When Na₃RbAg₂Bi₂ (space group Pm, No. 6) is calculated with PET-OMat-S (machine-learned potential), the volume is 32 Å³/atom.
When YRuRhAs2 (space group I-4m2) is calculated with vdW-DF2, the volume is 20 Å³/atom.
When Li3NbO4 (space group C2/m) is calculated with r2SCAN, the volume is 9 Å³/atom. In experiments on it, the volume is 9.48 Å³/atom (300 K, diffraction).
When MgBi₂F₁₂ (space group P1̄, No. 2) is calculated with r2SCAN+D3(BJ), the volume is 14 Å³/atom.
When BaCa₃Te₄ (space group Pm3̄m, No. 221) is calculated with r2SCAN, the volume is 36 Å³/atom.
When Ca₂Os₂Si₂C (space group C2/m, No. 12) is calculated with PET-OMat-S (machine-learned potential), the volume is 18 Å³/atom.
We ran PBEsol on MgZnSSe (space group R3m, No. 160) (external pressure of 1 GPa) and found that its volume is 22 Å³/atom.
When Ca₂GaSn (space group P4/mmm, No. 123) is calculated with PBEsol, the volume is 26 Å³/atom.